Ge1 S4 Sn3 [R3] (gap: HSE06, wavelength: 1000, thickness: 500) was studied in an independent-particle absorption spectrum (r2SCAN, shifted to HSE06's gap), where its theoretical energy of the absorption threshold above the fundamental gap equals 0.12 eV, its n(1000 nm) equals 3.38 and its birefringence (λ = 1000 nm) equals 0.038.
Within TASK, CaGa2Si2As4 [R-3m] is found to have a theoretical bandgap of 0.7 eV.
Within Meep, on r2SCAN, Y₃Re₇In₂ intermetallic [R3̄m] is found to have a 365 nm extinction ratio as a wire-grid polarizer of 29.2 dB and a WGP transmission T (λ = 365 nm) of 66 %.
Within AMSET without the carriers' screening of phonons (r2SCAN's bands fitted to HSE06's, with spin-orbit coupling), S3 Sn13 Te10 [R3] (temperature: 300, bands: hse06, carriers: holes, doping: 19) is found to have a relative contribution of polar optical phonons to hole scattering in the pure crystal at 300 K of 82 %, a Fröhlich scattering rate for holes in the pristine material at 300 K of 17.6 per ps and an AMSET thermopower at 300 K for 10¹⁹ cm⁻³ hole doping of 160 μV K⁻¹.
Experiment gives BaNb2O6 (orthorhombic) a density of 5.44 g/cm³ (298 K). barium metaniobate (BaNb₂O₆) [R3m] was studied in r2SCAN+rVV10, where its D_calc equals 5.41 g/cm3, its signed distance to the hull of all other phases (positive above) equals 86 meV per atom and its cohesive energy (E_coh) equals 6.71 eV per atom.
N5 Sr1 Ta1 Ti1 Zn2 [Cc] was studied in HSE06 hybrid DFT, where its ΔE_f equals -0.9 eV per atom.
Within r2SCAN meta-GGA, the barium aluminum germanide BaAl₂Ge₂ [I4/mmm] is found to have a bulk modulus B of 51 GPa.
The (01-1) surface of Gd4Ti3O12 [P-1] was studied in r2SCAN meta-GGA, where its γ_surf equals 1.2 J/m^2.
Experimentally, TaS2 (P63/mmc) has a work function of 5.6 eV. the (0001) 2H-tantalum(IV) sulfide surface was studied in r2SCAN+rVV10, where its work function Φ equals 6.1 eV.
Within r2SCAN meta-GGA, Ca1 La1 N1 O5 Ti2 [Pc] is found to have a D_calc of 5.19 g/cm3, a signed distance to the hull of all other phases (positive above) of 16 meV per atom and a cohesive energy (E_coh) of 6.65 eV per atom.
hafnium silicon telluride (HfSiTe) [P4/nmm] was studied in GGA-PBEsol, where its line resistivity at 8 nm linewidth and 300 K (square cross-section) equals 41.9 μΩ·cm.
Within r2SCAN meta-GGA, Ge2 Ir4 P10 Yb1 [C2/m] is found to have a bulk modulus B of 172 GPa.